| crystal | symmetry | case | method | remark | result | lab value |
|---|---|---|---|---|---|---|
| hexagonal NbO2 | P63/mmc | - | HSE06+D3(BJ) | - | V/N 11.8 Å³ per atom | NbO2 (I41/a): volume 11.72 Å³/atom (diffraction) |
| tetragonal LaTeO | I4/mmm | - | DFT-r2SCAN | without LO-TO splitting | highest-frequency Γ mode without LO–TO splitting 395 cm⁻¹ | - |
| tetragonal YZnNiSn2 | I-4m2 | - | DFT-HSE06 | without LO-TO splitting | highest-frequency Γ mode without LO–TO splitting 211 cm⁻¹ | - |
| YMg5Pd3Zn3 | Imm2 | - | DFT-HSE06 | - | formation enthalpy -0.49 eV atom⁻¹ | - |
| rhombohedral RbYSTe | R3m | - | HISS | without LO-TO splitting | highest-frequency Γ mode without LO–TO splitting 245 cm⁻¹ | - |
| tetragonal V4MoC4 | I4/m | - | DFT-r2SCAN | without LO-TO splitting | highest-frequency Γ mode without LO–TO splitting 736 cm⁻¹ | - |
| orthorhombic Au3Ag | Pmm2 | P = 1.5 GPa | EAM (force field) | - | lowest optical phonon frequency at Γ (imaginary shown as negative) 53.11 cm⁻¹ | - |
| hexagonal Ti4AlAsN2 | P-6m2 | - | AM05 | - | DOS near EF (about ±0.2 eV) 0.467 states/eV per atom | - |
| monoclinic PbCd4TeSe4 | Cm | - | PET-MAD-S 1.6+D3(BJ) (machine-learned potential) | - | formation enthalpy -0.62 eV atom⁻¹ | - |
| rhombohedral Al6Sn5 | R-3c | - | MACE-MPA-0 (machine-learned potential) | - | V/N 25.8 Å³ per atom | - |
| trigonal RhNi2Al3 | P-3m1 | - | r²SCAN+rVV10 | - | DOS near EF (about ±0.2 eV) 0.539 states/eV per atom; ħω_p (directional average) 6.314 eV; ab-plane unscreened plasma frequency 6.237 eV; Drude plasma energy ħω_p along the c axis 6.466 eV; direction-averaged ρλ 8.020 10⁻¹⁶ Ω m²; bulk resistivity × MFP, basal plane 8.276 10⁻¹⁶ Ω m² | - |
| As4Se3 | R-3m | at 3 GPa | vdW-DF3-opt1 | - | V/N 21.2 Å³ per atom | - |